Computed values

Q: What does DFT (LDA) give for Hf3SnSe8 [C2/m]?
A: The formation energy is -0.94 eV per atom.

When Si3N4 (P31c) is measured, the formation enthalpy is -828.7 kJ/mol, or -1.227 eV/atom (powder, 298.15 K, fluorine combustion calorimetry).
Task: estimate the DFT-PBE result for α-silicon nitride [P31c] (remark: doubtful: it includes the strain energy of another functional's geometry).
Answer: formation energy -0.99 eV per atom

Task: estimate the DFT (LDA) result for Sr2HfZrO6 [I4/m].
Answer: formation energy -3.76 eV per atom

Q: What does PET-OMat-S (machine-learned potential) give for Ti2Te3 [P-31c]?
A: The formation energy is -0.73 eV per atom.

In the lab, CoAl (Pm-3m) shows a formation enthalpy of -110.5 kJ/mol (cubic, 298 K).
Q: What does DFT-PBEsol give for B2 cobalt aluminide?
A: The formation energy is -0.59 eV per atom.

Task: estimate the DFT-PBE result for Cs2HfF6 [P-3m1] (remark: doubtful: it includes the strain energy of another functional's geometry).
Answer: formation energy -3.42 eV per atom

Task: estimate the rVV10 result for rhombohedral In2TeSe [R3m].
Answer: formation energy -0.37 eV per atom

Task: estimate the DFT-PBE result for TiSi3O8 [P3m1].
Answer: formation energy -2.84 eV per atom